At the PBEsol level, Sr3NBi (Pm-3m) shows a bulk modulus of 48 GPa. At the PET-MAD-S 1.6 (machine-learned potential) level, I6In2RbY (R3, rhombohedral) shows a bulk modulus of 10 GPa. At the PBEsol level, Cs2CaCd2S4 (C2/m) shows a bulk modulus of 29 GPa. According to optPBE-vdW, rocksalt NV has a bulk modulus of 310 GPa. As measured, NV (B1, Fm-3m) has a bulk modulus of 268 GPa (film on MgO substrate, may not reflect bulk value). According to PBEsol, Co2NiRb2S4 (Fmmm, orthorhombic) has a bulk modulus of 27 GPa. According to MEAM (force field), CoFeMn2 (R3m, rhombohedral) has a bulk modulus of 163 GPa. According to MACE-MPA-0 (machine-learned potential), AgInTe4 (P-1, triclinic) has a bulk modulus of 26 GPa. According to Stillinger-Weber (force field), CdZn4SSe4 (I-4m2) has a bulk modulus of 67 GPa. According to PBEsol, Cl2FrK (R-3m, rhombohedral) has a bulk modulus of 16 GPa. According to PBEsol, Li2CaAg2As2 (R-3m) has a bulk modulus of 57 GPa. According to PET-MAD-S 1.6 (machine-learned potential), Cs4Na4Tl4Bi3Sb (R3m) has a bulk modulus of 14 GPa. According to HSE06, In2Al2PSbAs2 (Cmm2) has a bulk modulus of 65 GPa. At the PET-OMat-S (machine-learned potential) level, Al8FeOs2Ru (Pm, monoclinic) shows a bulk modulus of 160 GPa. According to PBEsol, tetragonal MoO4Sr has a bulk modulus of 72 GPa. When MoO4Sr (I41/a) is measured, the bulk modulus is 73 GPa (from elastic constants compiled in Landolt-Börnstein). According to PET-OMat-S (machine-learned potential), Al8IrPt4Rh (P2/m, monoclinic) has a bulk modulus of 163 GPa. At the PET-OMat-S (machine-learned potential) level, Fe4MnNi15 (P4/mmm, tetragonal) shows a bulk modulus of 165 GPa. At the rVV10 level, HfS6VZr (P312, trigonal) shows a bulk modulus of 41 GPa. At the PET-MAD-S 1.6 (machine-learned potential) level, Al2Ga4P3Sb3 (Cm, monoclinic) shows a bulk modulus of 62 GPa. At the PBEsol level, Al4N3P (P3m1, trigonal) shows a bulk modulus of 151 GPa. According to r2SCAN, AlAs2HfZr5 (Amm2, orthorhombic) has a bulk modulus of 125 GPa. At the GFN1-xTB (tight binding) level, As5Ga5InP (Cm, monoclinic) shows a bulk modulus of 61 GPa. At the PET-OMat-S (machine-learned potential) level, Cu2Fe4Hf3Zr (P1, triclinic) shows a bulk modulus of 146 GPa. According to MACE-MPA-0 (machine-learned potential), Ge3NiPt2Ti2Zr (Cm, monoclinic) has a bulk modulus of 153 GPa. At the MACE-MPA-0 (machine-learned potential) level, SeTi3 (Cmcm, orthorhombic) shows a bulk modulus of 139 GPa. According to PET-OMAD-S (machine-learned potential), AsBaBiCaCd (Cmc2_1, orthorhombic) has a bulk modulus of 37 GPa. At the optB88-vdW level, CsSbSr (P4/nmm, tetragonal) shows a bulk modulus of 17 GPa. According to SevenNet-0+D3(BJ) (machine-learned potential), Cl6Li2Te (P-31m, trigonal) has a bulk modulus of 16 GPa. According to PET-OMAD-S+D3(BJ) (machine-learned potential), Al2SnSe (I-42d) has a bulk modulus of 54 GPa. According to PET-OMat-S (machine-learned potential), Al2S2Se (I4_1md, tetragonal) has a bulk modulus of 28 GPa. According to PET-OMat-S+D3(BJ) (machine-learned potential), Cs2LiNaSeTe (I2_12_12_1, orthorhombic) has a bulk modulus of 18 GPa. At the PBEsol level, Ni2SiSr (Pmmn, orthorhombic) shows a bulk modulus of 77 GPa. According to r2SCAN, Cr10ReW (P-1, triclinic) has a bulk modulus of 289 GPa.